DFT results

Bi1 Fe1 O6 Sn1 Sr1 (R3), on the lattice of SrBiFeTiO6
functional: LDA+U
total magnetic moment per atom: 0.5 μ_B/atom

Fe2 Mn3 Ni1 Pt2 (Pmm2)
functional: SCAN+rVV10
total magnetic moment per atom: 1.9 μ_B/atom

Co5 Ru4 (I4/mmm)
functional: PBEsol
total magnetic moment per atom: 0.1 μ_B/atom

Au2 Ge2 Sm1 (I4/mmm)
functional: r2SCAN
total magnetic moment per atom: 1.1 μ_B/atom

Mn1 N2 O2 (P-3m1)
functional: r2SCAN+rVV10+SOC
total magnetic moment per atom: 0.6 μ_B/atom

GdVO4 (P2/c), on the lattice of GdTaO4
functional: HSE06
total magnetic moment per atom: 1.2 μ_B/atom

Co1 Rh1 Ti1 Tl1 (F-43m)
functional: r2SCAN
total magnetic moment per atom: 0.3 μ_B/atom

Co4 Ni5 Pt1 (Amm2), +5.4% shear strain between [100] and [001]
functional: HSE06
remark: doubtful: the cells may be in different spin or electronic states, so their differences needn't come from the stated change
total magnetic moment per atom: 1.2 μ_B/atom

Ag1 Al6 Co5 (Cmmm)
functional: LDA
total magnetic moment per atom: 0.1 μ_B/atom

Cr1 N6 Nb5 (C2/m)
functional: vdW-DF2
remark: not the ground state
total magnetic moment per atom: 0.2 μ_B/atom

Au2 Co1 In1 Pd1 (P3m1)
functional: r2SCAN
total magnetic moment per atom: 0.3 μ_B/atom

Co2 Hf1 P2 (I4/mmm)
functional: PBEsol+SOC
total magnetic moment per atom: 0.2 μ_B/atom

manganese aluminum (MnAl) (Pm-3m), spins parallel
functional: HSE06
total magnetic moment per atom: 1.7 μ_B/atom

Cr1 F6 Pt1 (P-31c), on the lattice of CoPtF6
functional: r2SCAN
total magnetic moment per atom: 0.5 μ_B/atom

triiron aluminide (Fe3Al) (Fm-3m), +1.5% uniaxial strain along [110]
functional: LDA
total magnetic moment per atom: 1.3 μ_B/atom
lab value: unstrained Fe3Al (Fm-3m): saturation moment per atom 1.3 μB

α-manganous sulfate, -3.6% biaxial strain in the (001) plane, other dimensions held
functional: r2SCAN
total magnetic moment per atom: 0.8 μ_B/atom

K1 Np2 Te6 (Immm), +2% biaxial strain in the (001) plane
functional: PBEsol
remark: doubtful: the k-mesh, or the interpolation on it, may be too coarse
total magnetic moment per atom: 0.7 μ_B/atom

barium hexafluoridorhodate(IV) (BaRhF6) (R-3m)
functional: HSE06
total magnetic moment per atom: 0.1 μ_B/atom

ordered FeCo2In0.75Ga0.25 (Pm-3m)
functional: AM05
total magnetic moment per atom: 1.3 μ_B/atom

Al1 Fe1 Se4 Sr1 (P4/nbm), at 1 GPa
functional: HSE06
total magnetic moment per atom: 0.7 μ_B/atom

O8 Rh1 S1 Se1 (Cm), at 8 GPa
functional: r2SCAN+D3(BJ)
total magnetic moment per atom: 0.1 μ_B/atom

NbMoIr2Co4 (Cmmm)
functional: PBEsol
total magnetic moment per atom: 0.0 μ_B/atom

MnFeZn2 (I4/mmm), at 3 GPa
functional: OFR2
total magnetic moment per atom: 1.3 μ_B/atom

shandite Co3Sn2S2, -1.5% biaxial strain in the (10-10) plane, other dimensions held
functional: vdW-DF2
total magnetic moment per atom: 0.1 μ_B/atom
lab value: unstrained Co3Sn2S2 (R-3m): saturation moment per atom 0.1243 μB (powder, magnetisation)

Mn1 Ni1 Sn1 (Cmcm)
functional: BEEF-vdW
total magnetic moment per atom: 1.2 μ_B/atom

RuTiTaO6 (P42nm)
functional: HSE06
total magnetic moment per atom: 0.1 μ_B/atom

C1 Co2 Mg1 Rh1 (P4/mmm), +1.5% biaxial strain in the (001) plane
functional: PBEsol
total magnetic moment per atom: 0.2 μ_B/atom

Al1 Gd2 Rh3 (R-3m), at 7.5 GPa
functional: HSE06
total magnetic moment per atom: 2.4 μ_B/atom

Cd5 Mn1 Pt6 (Immm)
functional: HSE06
total magnetic moment per atom: 0.4 μ_B/atom

Cr1 Li2 Na1 O4 (I-42m), at 7.5 GPa
functional: PBEsol
total magnetic moment per atom: 0.1 μ_B/atom

Ti3Co4 (I4/mmm)
functional: r2SCAN
remark: doubtful: two programs disagree under PBEsol
total magnetic moment per atom: 0.7 μ_B/atom

Eu2 F1 H3 (P-3m1)
functional: PBEsol+SOC
total magnetic moment per atom: 2.3 μ_B/atom